Computed values

- KTlCl2 in R-3m, neutral Tl vacancy, 28-atom cell: r²SCAN mean outward shift of the defect site's first shell of neighbours 0.184 Å, largest shift of a host atom 0.233 Å
- X1-LSO: N12-SX calculated widest gap near the Fermi level 6.044 eV, calculated gap between filled and empty levels 6.044 eV; vs measured: Lu2SiO5 (C2/c): optical gap = 6.6 eV (8 K)
- Pb₄GeTe₅ in I4: GGA-PBEsol elastic constant C33 100.7 GPa, elastic constant C44 12.48 GPa, Poisson's ratio (Hill average) 0.250, longitudinal speed of sound in a polycrystal 3.090 km/s, transverse speed of sound in a polycrystal 1.784 km/s, elastic Debye temperature 185.5 K
- kyanite (Al₂SiO₅) in P1̄: rSCAN calculated widest gap near the Fermi level 6.610 eV, calculated gap between filled and empty levels 6.610 eV; vs measured: band gap = 9.4 eV (kyanite, 300 K, normal-incidence specular reflectance)
- strontium stannate (SrSnO₃) in C222₁, substitutional F on the O site (site 1 of 4), substituted fraction x = 1/24: r²SCAN mean distance from the doped site to its 2 nearest neighbours 2.251 Å, change in volume per atom 3.390 %
- Mg₂CuAs₂O₈ in P1̄: HISS calculated band gap 5.20 eV
- intermetallic TiAl₂ in C2/m, substitutional Pb on the Ti site, substituted fraction x = 1/18: HSE substitution energy 3.91 eV
- AgBF₅ in P4/n: GGA-PBEsol formation energy -2.11 eV/atom
- BiInF6 in R-3: GGA-PBEsol (remark: without LO-TO splitting) highest zone-center phonon frequency 552 cm-1
- magnesium platinum silver oxide Mg₂PtAg₃O₆ in C2/m: GGA-PBEsol lowest optical phonon at the zone centre (negative if imaginary) 79.87 cm⁻¹
- Pt3Sb2 in Ibam, (110) surface, 22.3 Å film: HSE calculated band gap 0.00 eV
- molybdenum rhenium sulfide MoReS₄ in Pm, two-dimensional crystal, 2 monolayers: rev-vdW-DF2 calculated smallest direct gap 0.560 eV
- Hf₂Zr₃S₇Se₃ in Cm: rVV10 hole mass (harmonic mean over directions) 0.321 m_e
- Y3ScO in R-3m, C substituting for O, 1 in 7: MACE-MPA-0 (machine-learned potential) substitution energy 5.11 eV
- Ag2In2TeSe3 in C2: r²SCAN transverse speed of sound in a polycrystal 1.556 km/s, elastic Debye temperature 169.0 K
- intermetallic Sc₄PtPd₂Zn in R3̄m, substitutional Lu on the Sc site (14-fold site), substituted fraction x = 1/16: r2SCAN+SOC (remark: doubtful: it includes the strain energy of another functional's geometry) substitution energy 0.00 eV
- TlPO3 in P21/c, (001) surface, 12.1 Å film: N12 (remark: doubtful: it includes the strain energy of another functional's geometry) surface energy 0.08 J/m2
- calcium platinum hydride CaPtH₄ in Immm, (1 0 0)-oriented surface, 11.6 Å slab: GGA-PBEsol ionization energy 5.03 eV
- scandium bismuth telluride ScBiTe₃ in R3m, two-dimensional crystal, layer number N = 1: r2SCAN+D3(BJ) (remark: doubtful) ionization energy 6.17 eV
- titanium manganese oxide TiMnO₄ in I4̄m2, (1 0 0)-oriented surface, 5.6 Å slab: vdW-DF-C09 largest spin moment on one atom 2.604 μB
- scandium copper silicide ScCu₂Si₂ in I4/mmm, substitutional Zr on the Sc site, substituted fraction x = 1/5: SG4 substitution energy -0.02 eV
- HfZrCoSi2 in I-4m2: GGA-PBEsol (remark: without LO-TO splitting) highest zone-center phonon frequency 512 cm-1
- iridium tin selenide IrSnSe in P2₁/c, substitutional In on the Sn site, substituted fraction x = 1/12: PET-OMAD-S (machine-learned potential) substitution energy 0.60 eV
- intermetallic Sc₅ZrAu₄ in P4/mmm: OFR2 density of states within about 0.4 eV of the Fermi level 0.903 states/eV per atom
- Na2PbMnBr6 in R3, S substituting for Br (site 1 of 2), 1 in 18: r²SCAN net spin moment of the cell 14 μB, largest spin moment on one atom 4.606 μB
- intermetallic Rb₃AuSn₄ in Pmmn: HSE calculated band gap 0.99 eV
- iron nickel oxide FeNi₂O₄ in Fd3̄m, substitutional Mg on the Ni site, 25% Mg substitution: GGA-PBEsol (remark: doubtful) spin polarisation near the Fermi level -41.24 %
- RhAsS in Pca21, (010) surface, 17.3 Å film: LDA ionization energy 5.10 eV
- ZrTi2SnSe8, neutral Se vacancy (next to 1 Sn and 2 Ti) in a sheet, 24-atom cell: HSEsol (remark: doubtful) ionization energy 6.07 eV
- barium niobium oxide Ba₃Nb₄O₁₂ in Im3̄m, neutral Nb vacancy defect, 38-atom cell, μ_i = μ_i(pure element): r²SCAN formation energy 7.75 eV
- Cd₅OS₄ in I4̄m2, (1 0 0)-oriented surface, 8.1 Å slab: HISS (remark: doubtful: the cells may differ in a second way, such as a distortion that only some of them made, so their differences needn't come from the stated change) ionization energy 6.70 eV
- Hf₄S₅SeTe₂ in Pm, two-dimensional crystal, layer number N = 1: SCAN+rVV10 (remark: doubtful: it includes the strain energy of another functional's geometry) formation energy -1.47 eV/atom